DFT results

PBEsol+D3(BJ) predicts that CdAlSbSe [R3m] (-2% biaxial strain in the (0001) plane) has an elastic strain energy of 7.775 meV atom⁻¹ and a mean in-plane stress σ<sub>∥</sub> (positive = tensile) of -2.199 GPa. DFT-r2SCAN predicts that Ti<sub>3</sub>Au<sub>2</sub>Ga [P4/mmm, #123] (in the Ti<sub>3</sub>Pt<sub>2</sub>Ga lattice) has a mean density of states in a window of roughly ±0.2 eV centred on E<sub>F</sub> of 0.946 states/eV per atom, a direction-averaged ω<sub>p</sub> of 5.343 eV, a basal-plane Drude plasma energy ħω_p of 6.118 eV, a direction-averaged resistivity scaling figure of merit (ρ<sub>0λ</sub>) of 7.929 10⁻¹⁶ Ω m², a resistivity–mean free path product in the basal plane of 5.997 10⁻¹⁶ Ω m² and a ρ<sub>0λ</sub> along c of 22.30 10⁻¹⁶ Ω m². DFT-r2SCAN gives Mn2As [P4/nmm] (remark: doubtful; without LO-TO splitting) a highest optical phonon frequency at Γ of 266 cm-1. TM predicts that hafnium germanate (HfGeO<sub>4</sub>) [C2/m, #12] has a harmonic average of the effective mass of holes over crystal directions of 2.316 m_e. RPA@PBEsol predicts that TiCo3B [Pm-3m] (remark: doubtful: it includes the strain energy of another functional's geometry) has an E<sub>form</sub> of -0.21 eV/atom. DFT (LDA) predicts that CsCl-type CsI [Pm-3m] has an atomic volume of 42.9 Å³/atom. Experiment gives CsI (Pm-3m) a volume of 47.62 Å³/atom (diffraction). DFT-HSE06 gives Sc2SnSb [R-3m] a mean density of states in a window of roughly ±0.2 eV centred on E<sub>F</sub> of 0.354 states/eV per atom, an average Fermi velocity of 6.530 10⁵ m/s, a Hill-averaged shear modulus G<sub>H</sub> of 23.85 GPa, a Young's modulus (Voigt–Reuss–Hill average) of 63.94 GPa, a second-order elastic constant C<sub>11</sub> of 90.49 GPa and a second-order elastic constant C<sub>12</sub> of 45.44 GPa. PET-OMat-S (machine-learned potential) gives LaRu2Si2N [I4/mmm] (-3% uniaxial strain along [110]) an elastic strain energy of 7.701 meV atom⁻¹ and an axial stress under uniaxial loading (tensile positive) of -5.064 GPa. DFT-r2SCAN predicts that Mg<sub>2</sub>PbSnS<sub>4</sub> [P2/m, #10] has an E<sub>form</sub> of -1.05 eV/atom. DFT-r2SCAN gives double perovskite Ba<sub>2</sub>ScTaO<sub>6</sub> [Fm-3m, #225] a static dielectric constant κ of 38.1. DFT-r2SCAN predicts that MoCu [Pmmn, #59] has a mean density of states in a window of roughly ±0.2 eV centred on E<sub>F</sub> of 0.576 states/eV per atom, an average Fermi velocity of 4.425 10⁵ m/s, a direction-averaged ω<sub>p</sub> of 5.133 eV and a direction-averaged resistivity scaling figure of merit (ρ<sub>0λ</sub>) of 10.46 10⁻¹⁶ Ω m². DFT (LDA) gives BaPdSi<sub>3</sub> [Fmm2, #42] a mean density of states in a window of roughly ±0.4 eV centred on E<sub>F</sub> of 0.340 states/eV per atom.